DFT results

- Mg2AsI (space group R3m): PBE+D3(BJ) D_calc 3.392 g/cm³, mean nearest-neighbour distance 2.602 Å, a 4.405 Å, c 21.89 Å, avg. 1NN shell distance (Mg site) 2.526 Å
- fcc Ni: PBE (remark: doubtful) D_calc 8.947 g/cm³; vs lab value: density = 8.9 g/cm³ (cubic, 293 K)
- FeO (space group C2/m): PBE D_calc 5.890 g/cm³, mean nearest-neighbour distance 1.989 Å, a 9.198 Å, unit cell dimension b 3.982 Å, c 5.820 Å, angle between the a and c axes of the conventional cell 108.2 degrees; vs lab value: FeO (wüstite, NaCl type, Fm-3m): density = 5.7 g/cm³ (iron-deficient Fe1-xO)
- NaLiBi2O6 (space group Cmmm): PBE D_calc 6.569 g/cm³, mean nearest-neighbour distance 2.194 Å, a 8.061 Å, unit cell dimension b 8.109 Å, c 4.206 Å, ⟨d⟩ from the Bi site to its 6 NNs 2.126 Å
- NiFe (space group R-3m): PBEsol D_calc 9.195 g/cm³, mean nearest-neighbour distance 2.430 Å, a 2.439 Å, c 24.09 Å, ⟨d⟩ from the Ni site to its 12 NNs 2.452 Å; vs lab value: NiFe (tetrataenite, P4/mmm): density = 8.275 g/cm³ (calculated from cell)
- LaMn2Li3 (space group P6/mmm): PBEsol (remark: not the ground state) D_calc 3.994 g/cm³, mean nearest-neighbour distance 2.742 Å, a 5.197 Å, c 4.792 Å, ⟨d⟩ from the Li site to its 8 NNs 2.713 Å
- Mg2Cu3O5 (space group I-4m2): PBEsol D_calc 4.646 g/cm³, mean nearest-neighbour distance 1.943 Å, a 3.237 Å, c 21.79 Å, ⟨d⟩ from the Cu site to its 4 NNs 1.938 Å
- GaAlNSb (space group P3m1): PBEsol D_calc 5.386 g/cm³, mean nearest-neighbour distance 2.107 Å, a 3.135 Å, c 8.420 Å, ⟨d⟩ from the Sb site to its 4 NNs 3.026 Å
- Lu2NiSiS6 (space group P4/mmm): PBEsol D_calc 5.902 g/cm³, mean nearest-neighbour distance 2.369 Å, a 4.441 Å, c 8.972 Å, ⟨d⟩ from the Lu site to its 12 NNs 3.161 Å
- HfSnSe4 (space group Imma): r2SCAN D_calc 6.336 g/cm³, mean nearest-neighbour distance 2.687 Å, a 7.570 Å, unit cell dimension b 7.717 Å, c 11.00 Å, ⟨d⟩ from the Hf site to its 6 NNs 2.684 Å
- BSb (space group F-43m): PBE D_calc 6.000 g/cm³, mean nearest-neighbour distance 2.284 Å, a 5.275 Å, ⟨d⟩ from the B site to its 4 NNs 2.284 Å
- ZrVCSn (space group P3m1): PBEsol D_calc 6.050 g/cm³, mean nearest-neighbour distance 2.169 Å, a 3.264 Å, c 8.118 Å, ⟨d⟩ from the Zr site to its 4 NNs 2.926 Å
- BiGaTa2Se8 (space group P2): PBE+D3(BJ) D_calc 7.152 g/cm³, mean nearest-neighbour distance 2.545 Å, a 5.879 Å, unit cell dimension b 7.922 Å, c 6.345 Å, angle between the a and c axes of the conventional cell 91.56 degrees
- C15 HfNi2 (space group Fd-3m): PBE D_calc 11.80 g/cm³, mean nearest-neighbour distance 2.592 Å, a 6.932 Å, ⟨d⟩ from the Ni site to its 6 NNs 2.451 Å; vs lab value: a = 6.906 Å (diffraction)
- La2FeAlO6 (space group P4/mmm): PBEsol D_calc 6.981 g/cm³, mean nearest-neighbour distance 2.041 Å, a 3.777 Å, c 7.614 Å, avg. 1NN shell distance (La site) 2.671 Å
- ZrWO5 (space group I4mm): PBEsol D_calc 4.316 g/cm³, mean nearest-neighbour distance 1.872 Å, a 5.300 Å, c 9.727 Å, ⟨d⟩ from the Zr site to its 5 NNs 2.021 Å
- ZrTi3N4 (space group Pm-3m), +1% uniaxial strain along [001]: PBEsol D_calc 5.972 g/cm³, mean nearest-neighbour distance 2.154 Å, minimum first-shell distance around Ti 2.154 Å, maximum first-shell Ti–neighbour separation r_max 2.180 Å, average strain perpendicular to the loading direction -0.211 %
- BaPbZr2O6 (space group P4/mmm): PBE D_calc 6.977 g/cm³, mean nearest-neighbour distance 2.269 Å, a 4.202 Å, c 8.398 Å, ⟨d⟩ from the Pb site to its 12 NNs 2.965 Å
- NbFeSb (space group F-43m), +1.5% uniaxial strain along [001]: PBEsol D_calc 8.715 g/cm³, mean nearest-neighbour distance 2.558 Å, minimum first-shell distance around Sb 2.558 Å, maximum first-shell Sb–neighbour separation r_max 2.558 Å, average strain perpendicular to the loading direction -0.343 %
- NaAsSe2 (space group R-3m): r2SCAN D_calc 4.608 g/cm³, mean nearest-neighbour distance 2.788 Å, a 3.914 Å, c 20.85 Å, ⟨d⟩ from the Na site to its 6 NNs 2.992 Å
- Sn3C2Ge (space group Cmc21): PBEsol D_calc 6.526 g/cm³, mean nearest-neighbour distance 2.263 Å, a 3.491 Å, unit cell dimension b 22.82 Å, c 5.785 Å, avg. 1NN shell distance (Sn site) 2.177 Å
- Ag3Au3Pb2 (space group R3m): PBEsol D_calc 14.16 g/cm³, mean nearest-neighbour distance 2.919 Å, a 4.798 Å, c 23.46 Å, ⟨d⟩ from the Pb site to its 8 NNs 2.936 Å
- InGaAl2S6 (space group Cm): LDA D_calc 3.118 g/cm³, mean nearest-neighbour distance 2.278 Å, a 15.56 Å, unit cell dimension b 3.585 Å, c 9.848 Å, angle between the a and c axes of the conventional cell 123.3 degrees
- In2GaSbAs2 (space group Imm2): PBE D_calc 5.324 g/cm³, mean nearest-neighbour distance 2.592 Å, a 4.383 Å, unit cell dimension b 13.08 Å, c 6.214 Å, ⟨d⟩ from the Sb site to its 4 NNs 2.772 Å
- ZrSe2 (space group P-3m1): PBE+D3(BJ) D_calc 5.672 g/cm³, mean nearest-neighbour distance 2.686 Å, a 3.737 Å, c 6.032 Å, ⟨d⟩ from the Se site to its 3 NNs 2.686 Å; vs lab value: density = 5.47 g/cm³, a = 3.772, c = 6.125 Å (C6)
- L12 Ni3Mn: PBEsol D_calc 8.914 g/cm³, mean nearest-neighbour distance 2.478 Å, a 3.504 Å, ⟨d⟩ from the Mn site to its 12 NNs 2.478 Å; vs lab value: a = 3.593 Å (L1_2)
- MgHg4O5 (space group R3m): PBE D_calc 8.860 g/cm³, mean nearest-neighbour distance 2.151 Å, a 3.554 Å, c 46.60 Å, ⟨d⟩ from the Hg site to its 4 NNs 2.282 Å
- LiTaN2 (space group R-3m): r2SCAN D_calc 7.175 g/cm³, mean nearest-neighbour distance 1.923 Å, a 3.142 Å, c 17.53 Å, ⟨d⟩ from the Li site to its 2 NNs 1.864 Å
- Sr2HfZrO6 (space group I4/m): LDA D_calc 6.795 g/cm³, mean nearest-neighbour distance 2.155 Å, a 5.666 Å, c 8.237 Å, ⟨d⟩ from the Zr site to its 6 NNs 2.069 Å
- Ag3In3GaSb (space group Pm): r2SCAN D_calc 7.771 g/cm³, mean nearest-neighbour distance 2.795 Å, a 5.676 Å, unit cell dimension b 4.391 Å, c 7.371 Å, angle between the a and c axes of the conventional cell 91.36 degrees
- Pd2Te2SeS (space group P3m1), P3m1 order with 12% unlike pairs: PBE+D3(BJ) D_calc 7.788 g/cm³, mean nearest-neighbour distance 2.583 Å, a 3.861 Å, c 19.12 Å
- LiLaW2S8 (space group I-4): PBEsol D_calc 4.620 g/cm³, mean nearest-neighbour distance 2.317 Å, a 6.136 Å, c 14.70 Å, avg. 1NN shell distance (S site) 2.199 Å